According to DFT (r2SCAN), a 2D slab of GeBi2Se2Te2 (uniaxially strained in-plane by +1%, normal to a shortest lattice vector) (remark: doubtful: so small a gap may close between the k-points) has a calculated energy gap of 0.07 eV.

According to WC, IrNiGeSi (Pmn21, no. 31) has a calculated energy gap of 0.00 eV.

At the HSE06@PBE level, ilmenite-type LiTaO3 (R-3, no. 148) (shear strain of +1.8% between the [11-20] and [0001] directions) shows a calculated energy gap of 6.28 eV. Experimentally, unstrained LiTaO3 (R3c) has a band gap of 4.7 eV.

At the PW91 level, Sc2InGaO6 (R3, no. 146) ((0001) in-plane biaxial strain of +1.5%) shows a calculated energy gap of 2.96 eV.

At the PBEsol0 level, AgCu3O2 (Cmce, no. 64) (-2% [100] uniaxial strain) shows a calculated energy gap of 2.50 eV.

At the DFT-PBE level, alpha-Si3N4 (P31c, no. 159) (-0.8% [0001] uniaxial strain) shows a calculated energy gap of 4.50 eV. In experiments on unstrained Si3N4 (P31c), the optical gap is 5.6 eV (powder, diffuse reflectance edge).

At the RPBE level, Li2TiWO6 (R3, no. 146) (-2.25% [0001] uniaxial strain) shows a calculated energy gap of 2.92 eV.

At the hybrid DFT (HSE06) level, a 2D slab of InS (under an in-plane biaxial strain of +2.4%) shows a calculated energy gap of 2.48 eV.

According to hybrid DFT (HSE06), PbCd2Te3 (P3m1) (on the lattice of HgCd2Te3) has a calculated energy gap of 1.35 eV.

According to PBE+D3(BJ), ordered Al0.5Ga0.5As (P3m1, no. 156) has a calculated energy gap of 0.75 eV.

According to PW91, Pb4Sn2S4TeSe (Amm2) (+0.5% biaxial strain in the (001) plane) has a calculated energy gap of 0.83 eV.

According to DFT-PBE, ordered Ta0.25Nb0.75N (C2, no. 5) (C2-ordered, unlike-pair fraction 50%) has a calculated energy gap of 0.00 eV.